Simulation summary

Formula  Space group  Method  Result  measured
Sn3GeS2Se6  P-3m1  PET-OMat-S+D3(BJ) (machine-learned potential)  elastic tensor component C44 6.64 GPa  -
face-centered cubic gold  -  PBEsol  elastic tensor component C44 37.68 GPa; aggregate shear-wave velocity VS 1.157 km/s; Debye temperature ΘD from the average sound velocity 151.5 K  C44 42.3 GPa, transverse speed of sound 1220 m/s, or 1.22 km/s, Debye temperature 165 K (compiled low-temperature limit)
TaSiC2  P6_3mc  MACE-MPA-0 (machine-learned potential)  elastic tensor component C44 39.09 GPa; polycrystalline Poisson's ratio ν (Hill average) 0.364; polycrystalline P-wave velocity 5.458 km/s; aggregate shear-wave velocity VS 2.524 km/s; Debye temperature ΘD from the average sound velocity 365.0 K  -
Hg6S5Se  P3m1  Stillinger-Weber (force field)  elastic tensor component C44 20.89 GPa; polycrystalline Poisson's ratio ν (Hill average) 0.342; polycrystalline P-wave velocity 3.513 km/s; aggregate shear-wave velocity VS 1.724 km/s; Debye temperature ΘD from the average sound velocity 195.6 K  -